DFT (r2SCAN) run on Ti2HfO5 (space group Cm), -1.2% biaxial strain in the (001) plane finished: atomic volume = 11.6 A^3/atom
DFT-PBE run on AlN, sheet, -1.6% uniaxial strain along a shortest lattice vector finished: EA = 2.38 eV
HSE03 run on MoO₃ (molybdenum oxide), 2D form finished: theoretical lowest direct bandgap = 3.860 eV
DFT-PBEsol run on Mg3SeTe2 (space group P-3m1) finished: theoretical lowest direct bandgap = 1.448 eV
PBE+D3(BJ) run on BaZrTe6 (space group Amm2), +0.75% biaxial strain in the (001) plane finished: unit-cell edge length a = 4.332 angstrom, cell parameter along the b axis = 4.347 angstrom, length of lattice vector c = 25.93 angstrom, mass per unit volume = 6.761 g/cm^3, ⟨dNN⟩ = 3.095 angstrom, shortest Zr–neighbor distance in the first coordination shell = 2.927 angstrom
HSE06@PBE run on orthorhombic Sr₂OBr₂ (space group Cmmm) finished: theoretical lowest direct bandgap = 4.833 eV
DFT-PBEsol run on wurtzite GaN (space group P6₃mc) finished: unit-cell edge length a = 3.183 angstrom, length of lattice vector c = 5.186 angstrom, mass per unit volume = 6.112 g/cm^3, ⟨dNN⟩ = 1.946 angstrom, shortest Ga–neighbor distance in the first coordination shell = 1.946 angstrom, longest Ga–X distance (X = first-shell neighbor) = 1.953 angstrom; vs experiment: a = 3.189, c = 5.186 Å (wurtzite, 298 K), density = 6.1 g/cm³ (298 K)
HSE06@PBE run on tetragonal ordered Hf₀.₅Zr₀.₅O₂ (space group P4̄m2), under biaxial strain of +4.5% in the (001) plane finished: theoretical lowest direct bandgap = 5.443 eV
DFT-PBE run on monoclinic CuBaB₂O₅ (space group C2), under biaxial strain of +3% in the (001) plane finished: highest spin moment of any atom = 0.593 Bohr magnetons, E(ε) − E(0) = 8.211 meV/atom, average in-plane stress (tensile positive) = 3.423 GPa
DFT-PBEsol run on rhombohedral ScAlIn₂O₆ (scandium aluminum indium oxide) (space group R3), -4.5% axial strain in the [0001] direction finished: E(ε) − E(0) = 14.50 meV/atom, longitudinal stress in uniaxial tension (+) or compression (−) = -8.823 GPa
DFT-PBEsol run on hexagonal intermetallic GdRh₅ (space group P6/mmm) finished: mass per unit volume = 11.32 g/cm^3, ⟨dNN⟩ = 2.656 angstrom, unit-cell edge length a = 5.165 angstrom, length of lattice vector c = 4.266 angstrom, average distance from the Rh site to its first coordination shell = 2.596 angstrom; vs experiment: a = 5.168, c = 4.306 Å (CaCu5 type)
DFT-PBEsol run on GeO2 (space group Pa-3), at 3 GPa finished: unit-cell edge length a = 4.694 angstrom, mass per unit volume = 6.718 g/cm^3, ⟨dNN⟩ = 1.918 angstrom, mean Ge-site bond distance (CN = 6) = 1.918 angstrom; vs experiment: GeO2 (argutite, P42/mnm) at ambient pressure: density = 6.28 g/cm³ (from X-ray cell)
PBE+D3(BJ) run on Hf3VS8 (space group P2/m), +1% uniaxial strain along [010] finished: unit-cell edge length a = 6.098 angstrom, cell parameter along the b axis = 3.556 angstrom, length of lattice vector c = 11.34 angstrom, mass per unit volume = 5.691 g/cm^3, ⟨dNN⟩ = 2.482 angstrom, shortest V–neighbor distance in the first coordination shell = 2.421 angstrom
LAK run on orthorhombic AlGa₃N₂As₂ (space group Cmm2), fixed Ga₃AlN₂P₂ cell finished: average DOS within approximately ±0.2 eV of the Fermi level = 0.071 states/eV per atom
DFT-PBE run on TiNi2Zn (space group Pmmm) finished: average DOS within approximately ±0.2 eV of the Fermi level = 0.853 states/eV per atom, average band velocity magnitude at EF = 3.013 10⁵ m/s, Voigt–Reuss–Hill shear modulus = 47.44 GPa, Young's modulus (Voigt–Reuss–Hill average) = 128.4 GPa, Voigt-Reuss-Hill Poisson ratio ν_VRH = 0.354, longitudinal sound velocity vl (polycrystalline) = 5.322 km s⁻¹
DFT-PBEsol run on cubic Na₃OCl (space group Pm3̄m), under biaxial strain of +2% in the (111) plane finished: directional harmonic mean hole mass ⟨1/mh*⟩⁻¹ = 1.687 m_e, E(ε) − E(0) = 2.766 meV/atom, average in-plane stress (tensile positive) = 1.296 GPa
vdW-DF-cx run on hexagonal SbVS₄ (space group P6̄m2), NM calculation (remark: doubtful) finished: average DOS within approximately ±0.4 eV of the Fermi level = 0.608 states/eV per atom
DFT-PBEsol run on antifluorite Be₂C, -0.75% axial strain in the [111] direction finished: directional harmonic mean hole mass ⟨1/mh*⟩⁻¹ = 0.297 m_e, E(ε) − E(0) = 0.575 meV/atom, longitudinal stress in uniaxial tension (+) or compression (−) = -3.651 GPa
MACE-MPA-0 (machine-learned potential) run on TiRuO4 (space group P21/c) finished: bulk modulus B0 = 246 GPa
DFT-PBEsol run on orthorhombic TaVS₅ (tantalum vanadium sulfide) (space group Amm2) finished: atomic volume = 23.2 A^3/atom
WC run on hexagonal Y₂ScAlO₆ (yttrium scandium aluminum oxide) (space group P6̄m2), under an applied pressure of 3 GPa finished: directional harmonic mean hole mass ⟨1/mh*⟩⁻¹ = 1.399 m_e
MACE-MPA-0 (machine-learned potential) run on orthorhombic CdBa₂GeO₅ (space group Pmm2), under an applied pressure of 3 GPa finished: atomic volume = 16.9 A^3/atom
DFT-PBE run on orthorhombic CrTaO₄ (chromium tantalum oxide) (space group Cmmm), under biaxial strain of -3% in the (001) plane finished: lowest zone-centre optic mode frequency (negative when imaginary) = -42.56 cm-1
hybrid DFT (HSE06) run on hexagonal ordered Si₀.₅Ge₀.₅ (space group P6̄m2) finished: theoretical lowest direct bandgap = 0.751 eV
DFT-PBE run on SnReTe4 (space group P2/m) finished: average DOS within approximately ±0.2 eV of the Fermi level = 0.471 states/eV per atom
DFT (r2SCAN) run on tetragonal TaAs (tantalum arsenide) (space group I4₁md), under biaxial strain of -2.25% in the (001) plane finished: average in-plane stress (tensile positive) = -8.304 GPa
DFT-PBEsol run on monoclinic Nb₂Hf₂CN₃ (space group Pm) finished: average DOS within approximately ±0.2 eV of the Fermi level = 0.314 states/eV per atom
DFT-PBEsol run on orthorhombic ordered Ta₀.₅Nb₀.₅P (space group Imm2) finished: unit-cell edge length a = 3.307 angstrom, cell parameter along the b axis = 3.321 angstrom, length of lattice vector c = 11.30 angstrom, mass per unit volume = 8.990 g/cm^3, ⟨dNN⟩ = 2.514 angstrom
DFT-PBEsol run on L12 Ni₃Mn finished: Debye temperature (elastic) = 525.5 K
PBE+D3(BJ) run on orthorhombic SbSI (space group Pnma), +2.25% axial strain in the [001] direction finished: atomic volume = 29.2 A^3/atom; vs experiment: unstrained SbSI (Pnma): volume = 29.73 Å³/atom (diffraction)
DFT-PBEsol run on monoclinic CSi₃O₈ (space group C2) finished: enthalpy of formation = -2.37 eV/atom
PET-OMAD-S (machine-learned potential) run on VW4Si10 (space group I4/mmm) finished: atomic volume = 13.2 A^3/atom